First-principles data

HISS run on Cs₄RuO₄ (space group I4/m), (100) facet, film thickness 4.3 Å (remark: not the ground state) finished: max. atomic spin moment m_s = 1.198 Bohr magnetons
r²SCAN+rVV10 run on trirutile Ta₂VO₆, P dopant on an O site (P_O) (site 2 of 2), 1/24 substitution (remark: not the ground state; doubtful: it includes the strain energy of another functional's geometry) finished: substitutional energy = 6.98 eV
optB88-vdW run on Y₄Rh₃Bi₈ (space group P4̄m2), neutral Y-on-Bi antisite defect (YBi) (site 2 of 4), 30-atom supercell, elemental reference states (remark: doubtful: it includes the strain energy of another functional's geometry) finished: E_form = -0.52 eV
DFT-HSE06 run on Y₂IrGa₃ (space group P6₃/mmc), (101̄0) facet, film thickness 14.1 Å finished: calculated band gap = 0.00 eV
r²SCAN+rVV10 run on TaW₂SnS₈ (space group P3m1) finished: electronic density of states near the Fermi level (within about 0.4 eV) = 0.205 states/eV per atom
DFT-PBEsol run on Mg₂Sc₂Zr (space group I4/mmm), (101) facet, film thickness 9.5 Å finished: electronic density of states near the Fermi level (within about 0.2 eV) = 0.989 states/eV per atom
DFT-PBEsol run on L12 Pt₃Sn (space group Pm3̄m), Ag dopant on a Sn site (AgSn), 1/8 substitution finished: substitutional energy = 1.60 eV
DFT-r2SCAN run on ZnTe2V2O10 (space group P-1) finished: unit-cell edge length a = 4.814 Å, lattice constant b = 6.381 Å, c-axis lattice parameter = 6.543 Å
DFT-r2SCAN run on PtB (space group P3̄m1) finished: electronic density of states near the Fermi level (within about 0.2 eV) = 0.088 states/eV per atom
DFT-HSE06 run on Mg₄Sc₅Au (space group P4/mmm), Al dopant on a Mg site (AlMg) (8-fold site), 1/16 substitution (remark: doubtful: it includes the strain energy of another functional's geometry) finished: substitutional energy = -1.11 eV
rMS-RPBEl run on HgSb₂ (space group I4₁/amd), (110) facet, film thickness 10.3 Å (remark: doubtful) finished: electronic density of states near the Fermi level (within about 0.2 eV) = 0.417 states/eV per atom
PBE0 run on MgAl2O4 (space group Cmcm) finished: calculated maximum bandgap in the neighbourhood of the Fermi energy = 7.937 eV, calculated highest occupied to lowest unoccupied eigenvalue gap = 7.937 eV
r²SCAN+SOC run on AgTlS (space group Pnma), neutral interstitial Tl (Tlᵢ), 24-atom supercell, elemental reference states (remark: doubtful: it includes the strain energy of another functional's geometry) finished: E_form = 1.28 eV
HSE06+D3 run on HfSn2S5Se (space group Cm) finished: m_e* = 0.76 m_e
HSEsol run on Rb₂VF₂Cl₄ (space group C2/m) finished: magnetic moment = 0.11 μ_B/atom
MEAM (force field) run on Nb8Fe (space group Fmmm) finished: softest optical mode frequency at q = 0 (negative if unstable) = 77.83 cm⁻¹
r²SCAN+D3(BJ)-ATM run on ScCuB (space group Cmcm) finished: electronic density of states near the Fermi level (within about 0.2 eV) = 0.321 states/eV per atom
DFT-r2SCAN run on Ba4Te3Se (space group Im-3m) finished: orientationally averaged effective hole mass (harmonic average) = 0.311 m_e
DFT (LDA) run on V5Mn6Al (space group Immm), neutral Mn vacancy (next to 2 Al, 6 Mn and 6 V), 24-atom cell, from the pure elements (remark: doubtful: it includes the strain energy of another functional's geometry) finished: E_form = 2.83 eV
DFT-r2SCAN run on YNbN₂ (space group P6₃/mmc), (112̄0) facet, film thickness 4.7 Å finished: workfunction = 3.13 eV
rev-vdW-DF2 run on W₂RuNi (space group I4/mmm) (remark: doubtful: it includes the strain energy of another functional's geometry) finished: heat of formation = 0.01 eV/atom
DFT-r2SCAN run on PdCu3N (space group Pm-3m), C substituting for N, 1 in 8 finished: substitutional energy = 0.54 eV
DFT-PBEsol run on MgV₅Ru₆ (space group Immm), (001) facet, film thickness 12.6 Å finished: workfunction = 4.92 eV
BEEF-vdW run on Mg₂Zn₃S₂Te₃ (space group Cm), neutral missing Zn atom (VZn) (site 2 of 3), supercell size: 30 atoms (remark: doubtful: the moment doesn't fit the electron count, so bands are partly filled on this k-mesh) finished: total magnetic moment per cell = 0.714 Bohr magnetons, max. atomic spin moment m_s = 0.085 Bohr magnetons
MN12-SX run on Cs₃TlK₄S₄ (space group Pm) finished: calculated band gap = 2.75 eV
DFT-HSE06 run on Y₃CBi (space group P6₃/mmc), (101̄0) facet, film thickness 11.7 Å finished: electronic density of states near the Fermi level (within about 0.2 eV) = 0.663 states/eV per atom
DFT-r2SCAN run on anatase TiO₂ (space group I4₁/amd) finished: volume per atom = 11.5 Å³/atom [lab value: volume 11.17 Å³/atom (diffraction)]
DFT-PBEsol run on hexagonal ZrO (space group P-62m), Ga substituting for Zr (6-fold site), 1 in 18 finished: electronic density of states near the Fermi level (within about 0.4 eV) = 0.164 states/eV per atom
DFT-r2SCAN run on InGa₂Al₅As₈ (space group Cm), B dopant on an Al site (BAl) (site 1 of 5), 1/10 substitution finished: substitutional energy = 2.40 eV
DFT-HSE06 run on Hg₃Zn₄Te₇ (space group Cm), Ag dopant on a Zn site (AgZn) (site 1 of 4), 1/12 substitution (remark: doubtful: it includes the strain energy of another functional's geometry) finished: substitutional energy = 1.39 eV
r²SCAN+rVV10 run on CrGe₂F₆ (space group P1̄), nanosheet, number of layers: 2 (remark: doubtful) finished: m_e* = 1.99 m_e
DFT-r2SCAN run on In3P2As (space group Pmn21), (100) surface, 10.5 Å film finished: surface energy = 0.66 J/m^2